DFT results

Compound & Space group & System & Functional & Result & expt. \\
\hline
B2 MnNi & - & - & LAK & density of electronic states g(E) within roughly 0.2 eV on either side of the Fermi level 0.337 states/eV per atom; mean carrier speed at the Fermi energy 6.011 10⁵ m/s; spin polarisation in the vicinity of the Fermi level -11.12 %; largest local magnetic moment (spin contribution) 3.935 Bohr magnetons & - \\
ordered Ge$_{1.5}$Si$_{1.5}$N$_4$ & R3, No. 146 & - & DFT (PBE) & volume per atom 10.8 Å3/atom & - \\
rock salt indium phosphide & - & - & DFT (PBE) & density of electronic states g(E) within roughly 0.2 eV on either side of the Fermi level 0.556 states/eV per atom; mean carrier speed at the Fermi energy 7.052 10⁵ m/s; modulus of rigidity (Hill average) 35.34 GPa; E$_{Hill}$ 91.52 GPa; ΔE relative to the ZB phase 243.8 meV per atom; ν (Hill average) 0.295 & InP (F-43m): shear modulus 34.3 GPa (isotropic average of measured elastic constants), Young's modulus 89 GPa, Poisson's ratio 0.292 (isotropic average of measured elastic constants) \\
CoC$_2$N$_2$S$_2$ & - & 2D sheet, under an in-plane biaxial strain of +2% & DFT (PBE) & largest local magnetic moment (spin contribution) 0.765 Bohr magnetons & - \\